DFT results

Formula & Symmetry & System & Method & Calculated band gap [eV] & experimental value \\
\hline
fcc platinum & - & +1% [001] uniaxial strain & HSE06 & 0.00 & unstrained Pt (Fm-3m): band gap = 0 eV (a metal, no gap) \\
AlBN$_2$ & Pmn2$_1$ & pressure: 4 GPa & HSE06 & 5.72 & - \\
intermetallic Mg$_2$La$_2$Pd & I4/mmm & (001) plane strained biaxially by -1.5% & PBEsol & 0.00 & - \\
Co$_3$CuN (cobalt copper nitride) & Pm$\bar{3}$m & - & HSE12 & 0.00 & - \\
intermetallic Zr$_4$PdHg & P4/mmm & - & BEEF-vdW & 0.00 & - \\
Sc$_3$AlN$_4$ (scandium aluminum nitride) & Cmmm & - & mTASK & 1.19 & - \\
Ca$_3$Cd$_6$BiSb$_2$ (calcium cadmium bismuth antimonide) & C2/m & - & HSE06 & 0.00 & - \\
wurtz-stannite copper zinc silicon sulfide & - & (001) plane strained biaxially by +0.75% & r²SCAN+rVV10 & 1.71 & unstrained Cu2ZnSiS4 (orthorhombic, wurtzite-derived, Pmn21): band gap = 2.94 eV \\
RuWCN & I4$_1$md & keeping the TiWCN lattice & r²SCAN+SOC & 0.00 & - \\
HfTi$_2$B$_6$ (hafnium titanium boride) & P6/mmm & keeping the HfZr$_2$B$_6$ lattice & OFR2 & 0.00 & - \\
Mg2Hg3Se3Te2 & R3m & +3% biaxial strain in the (0001) plane, other dimensions held & B3PW91 & 0.30 & - \\
ZnGaAsO & Pca2$_1$ & - & PBEsol & 0.21 & - \\
AgInAt$_4$ & I$\bar{4}$ & (001) plane strained biaxially by +1.6% & WC & 1.26 & - \\
Y$_3$GeC & Pm$\bar{3}$m & - & PBEsol & 0.00 & - \\
barium yttrium tantalate & C2/m & - & DD-RSH-CAM & 6.31 & Ba2YTaO6 (Fm-3m): band gap = 4.6 eV (powder, diffuse reflectance) \\
zinc-blende SiGe & F-43m & +1% uniaxial strain along [110] & HSEsol & 0.95 & Si0.5Ge0.5 (alloy, amorphous): optical gap = 1.43 eV (film, hydrogenated a-Si,Ge:H, about 50 at.% Ge, magnetron sputtered, Tauc plot) \\
CdAlSbTe & R3m & on the lattice of CdAlBiTe & LDA & 0.75 & - \\
intermetallic TiMoNbIr & F$\bar{4}$3m & - & HSE06 & 0.00 & - \\
Ca$_2$LaTaO$_6$ (calcium lanthanum tantalum oxide) & R$\bar{3}$ & (0001) plane strained biaxially by +0.8% & HSE06 & 4.98 & - \\
C54-titanium disilicide & - & -2.4% [100] uniaxial strain & HSEsol & 0.00 & unstrained TiSi2 (face-centred orthorhombic, Fddd): band gap = 0 eV (a metal, no gap) \\
Sr$_3$La$_2$O$_6$ (strontium lanthanum oxide) & I4/mmm & - & r²SCAN+D3(BJ)-ATM & 2.27 & - \\
Mg$_3$Zn$_3$S$_2$Te$_3$Se & Cm & +2% [010] uniaxial strain, lateral dimensions fixed & PBEsol & 1.45 & - \\
Sb$_2$GeO$_5$ & Cmc2$_1$ & - & WC & 2.33 & - \\
ZrFeNiSi2 & I-4m2 & - & HSE06 & 0.00 & - \\
SrPbP (strontium lead phosphide) & P4/nmm & pressure: 3 GPa & HSE06 & 0.00 & - \\
TlCl$_2$Br & Cm & pressure: 1.5 GPa & rVV10 & 1.21 & - \\
Rb$_2$CaThO$_4$ (rubidium calcium thorium oxide) & P2/m & (010) plane strained biaxially by +3.6% & HISS & 4.99 & - \\
SrHOBr & P3m1 & - & DSH & 7.23 & - \\
intermetallic FeRu$_3$Ga$_{12}$ & Amm2 & +3.6% biaxial strain parallel to (001), zero out-of-plane strain & r²SCAN & 0.59 & - \\
barium zirconate & I4/mcm & (001) plane strained biaxially by +3% & HSE06 & 4.52 & unstrained BaZrO3 (cubic perovskite, Pm-3m): band gap = 5.3 eV \\
InAl3Sb4 & I-42m & - & PBE0 & 2.22 & - \\
ZrNbAl4 & F-43m & +1% biaxial strain in the (001) plane, other dimensions held & HSE06 & 0.00 & - \\